Simulation summary

Within r2SCAN+rVV10, KCaPuBr6 (space group P-31c) is found to have a net magnetic moment of 0.0 μB per atom. Within r²SCAN, La2Ir3PtP4 (space group P-4m2) is found to have a net magnetic moment of 0.0 μB per atom. Within r2SCAN+rVV10, K2Sc2PaS6 (space group C2/m) is found to have a net magnetic moment of 0.1 μB per atom. Within r2SCAN+rVV10, TlHg2TcF6 (space group P2_1/m) is found to have a net magnetic moment of 0.0 μB per atom. CsMnUTe3 (space group Cmcm) was studied in r2SCAN+rVV10, where its net magnetic moment equals 0.3 μB per atom. Within r²SCAN, Nb2CrFe3 (space group R-3m) is found to have a net magnetic moment of 0.0 μB per atom. FeCu (space group Cmme) was studied in r²SCAN, where its net magnetic moment equals 0.0 μB per atom. Experimentally, FeCu (alloy, Fm-3m) has a saturation moment per atom of 1.162 μB (0 K, saturation magnetization). C20H18Fe3N4O18 (space group P-1) was studied in r2SCAN+rVV10, where its net magnetic moment equals 0.0 μB per atom. Gd(OH)2Cl (space group P2_1/m) was studied in r²SCAN, where its net magnetic moment equals 0.0 μB per atom. MgW2O6 (space group Pmn21) was studied in r2SCAN+U, where its net magnetic moment equals 0.0 μB per atom. La2As (space group I4/mmm) was studied in r2SCAN+rVV10, where its net magnetic moment equals 0.2 μB per atom. Within r2SCAN+U, Sr2Co(CO3)F5 (space group P21/c) is found to have a net magnetic moment of 0.0 μB per atom.